Calculated properties

As measured, bulk Po (β, simple rhombohedral, R-3m) has a band gap of 0 eV (metallic, no gap).
Q: What does DFT-HSE06 give for the (0001) surface of Po [R-3m] (12.6 Å film)?
A: The calculated energy band gap is 0.00 eV.

Task: estimate the DFT-r2SCAN result for Pd2AuCu2 [Cmcm].
Answer: calculated energy band gap 0.00 eV

Q: What does DFT-HSE06 give for neutral indium on the tellurium site in In$_7$Te [Fm$\bar{3}$m, cubic] (supercell of 32 atoms, under tellurium-rich conditions) (remark: doubtful: it includes the strain energy of another functional's geometry)?
A: The energy of formation is 0.33 eV.

Task: estimate the DFT-HSE06 result for AlZn$_2$AgSc$_4$(10$\bar{1}$0) surface [R$\bar{3}$m, rhombohedral] (4.1 Å thick film).
Answer: E$_{vac}$ − E$_F$ 3.52 eV

Task: estimate the DFT-r2SCAN result for Cu$_2$LaAs$_2$ [Fmmm, orthorhombic].
Answer: DOS near E$_F$ (about ±0.4 eV) 0.359 states/eV per atom

Q: What does HISS give for a two-dimensional (2D) nanosheet of In$_2$S$_3$ [Pbam, orthorhombic] (1-layer-thick film)?
A: The electron affinity is 4.10 eV.

Task: estimate the DFT-PBEsol result for molybdenum at the tungsten position in Co$_2$FeW [P4/mmm, tetragonal] (1-in-8 replacement).
Answer: DOS near E$_F$ (about ±0.4 eV) 0.987 states/eV per atom

Q: What does optB88-vdW give for a neutral nitrogen vacancy (site 1 of 2) in WTaN [P31m, trigonal] (27-atom simulation cell, with respect to the elemental phases) (remark: doubtful: it includes the strain energy of another functional's geometry)?
A: The energy of formation is 1.93 eV.

Task: estimate the r2SCAN+rVV10 result for phosphorus at the germanium position in orthorhombic CuGeO$_3$ (1-in-6 replacement) (remark: not the ground state; doubtful).
Answer: substitution energy E$_{sub}$ -1.31 eV

Q: What does DFT-PBEsol give for Al$_3$Sc$_2$La(110) surface [P4/mmm, tetragonal] (7.3 Å thick film)?
A: The surface formation energy is 1.30 J m⁻².

Task: estimate the DFT-PBEsol result for Ni$_2$PdCoSi$_4$ [Pm, monoclinic].
Answer: DOS near E$_F$ (about ±0.4 eV) 0.288 states/eV per atom

Task: estimate the DFT-HSE06 result for VMgO$_3$(010) surface [Cmcm, orthorhombic] (10.1 Å thick film).
Answer: ionisation energy 6.66 eV

In the lab, Rh3Ta (Pm-3m) shows a volume of 14.38 Å³/atom (diffraction).
Task: estimate the MACE-MPA-0 (machine-learned potential) result for Rh$_3$Ta [R$\bar{3}$m, rhombohedral].
Answer: average volume per atom 14.9 Å3/atom

Task: estimate the rev-vdW-DF2 result for a neutral germanium vacancy (site 3 of 10) in SnGe$_{10}$Si [P3m1, trigonal] (48-atom simulation cell, with respect to the elemental phases) (remark: doubtful: it includes the strain energy of another functional's geometry).
Answer: energy of formation 1.39 eV

Task: estimate the DFT-r2SCAN result for Ge substituting for Si (site 2 of 2) in ZrTiPt2Si2 [P-4m2] (1 in 8).
Answer: substitution energy E$_{sub}$ 0.06 eV

Task: estimate the PET-OMat-S (machine-learned potential) result for GaPt$_2$Ti [P6$_3$/mmc, hexagonal] (remark: without LO-TO splitting).
Answer: maximum zone-center phonon frequency (no LO-TO splitting) 231 1/cm

Task: estimate the AM05 result for the (100) surface of Nb5Sn [Cmmm] (6.9 Å film).
Answer: E$_{vac}$ − E$_F$ 4.20 eV

Q: What does v2-sregTM give for Mn$_2$LaBSi$_2$ [P4/mmm, tetragonal]?
A: The DOS near E$_F$ (about ±0.4 eV) is 0.475 states/eV per atom, the spin polarization ratio near the Fermi energy is -6.41 % and the largest on-site spin moment is 1.096 μ_B.

Q: What does DFT-r2SCAN give for the (010) surface of Ti3Ru [Cmcm] (17.7 Å film)?
A: The surface formation energy is 2.06 J m⁻².

Q: What does r2SCAN+SOC give for arsenic at the nitrogen position in theta-TaN [P$\bar{6}$m2, hexagonal] (1-in-18 replacement) (remark: doubtful: it includes the strain energy of another functional's geometry)?
A: The substitution energy E$_{sub}$ is 5.27 eV.

Task: estimate the DFT-r2SCAN result for Ge substituting for P (site 3 of 4) in In4P2AsSb [Cm] (1 in 8).
Answer: unit-cell parameter a 28.52 angstrom, b-axis lattice constant 4.298 angstrom, cell parameter along the c axis 7.548 angstrom, mean distance between the dopant and its 4 nearest neighbours 2.600 angstrom and change in cell volume per atom 0.677 %

Task: estimate the DFT-r2SCAN result for a (010)-cut slab of SiS$_2$ (thickness of about 12 Å, with substitution of the outermost S by Te).
Answer: ionisation energy 5.98 eV

Task: estimate the DFT-PBEsol result for MoSc$_5$N$_6$(010) surface [C2/m, monoclinic] (9.3 Å thick film).
Answer: surface formation energy 2.69 J m⁻²

Q: What does DFT-HSE06 give for a neutral potassium vacancy in TaKN$_2$ [I$\bar{4}$2d, tetragonal] (32-atom simulation cell, with respect to the elemental phases) (remark: doubtful: it includes the strain energy of another functional's geometry)?
A: The energy of formation is 3.38 eV.

Q: What does DFT-HSE06 give for the (110) surface of Sr2OTe [Cmcm] (12.2 Å film)?
A: The calculated energy band gap is 2.47 eV.

Task: estimate the DFT-r2SCAN result for Cd$_2$BeSeTe$_2$(010) surface [Imm2, orthorhombic] (8.5 Å thick film).
Answer: electron affinity 3.61 eV

Q: What does PBEsol+D3(BJ) give for a (010)-cut slab of AlAg$_5$La$_6$ (roughly 8 Å in thickness, a {110} face of the cubic parent, outermost silver substituted with zinc)?
A: The calculated energy band gap is 0.00 eV.

Task: estimate the DFT-r2SCAN result for tin at the platinum position in gamma′-AlPt$_3$ (1-in-24 replacement).
Answer: substitution energy E$_{sub}$ -0.29 eV

Q: What does DFT-r2SCAN give for a neutral chlorine vacancy in InScFr$_2$Cl$_6$ [Fm$\bar{3}$m, cubic] (30-atom simulation cell, with respect to the elemental phases)?
A: The energy of formation is 3.93 eV.

Task: estimate the DFT-HSE06 result for Co$_3$RbO$_6$(010) surface [C2/m, monoclinic] (4.2 Å thick film) (remark: doubtful).
Answer: electron affinity 5.30 eV

Task: estimate the N12 result for ordered Ta$_{0.5}$Nb$_{0.5}$Pt$_3$ [Pmm2, orthorhombic] (remark: doubtful: it includes the strain energy of another functional's geometry).
Answer: ΔH$_{mix}$ relative to TaPt$_3$ (Pmmn) and NbPt$_3$ (Pmmn) -0.149 meV per atom

Task: estimate the DFT-r2SCAN result for Sn$_2$Pd$_4$La [P4$_2$/mnm, tetragonal].
Answer: unit-cell parameter a 8.144 angstrom, cell parameter along the c axis 4.208 angstrom, ρ 9.543 g/cm3, mean nearest-neighbour (NN) spacing 2.757 angstrom and closest atom–atom distance 2.678 angstrom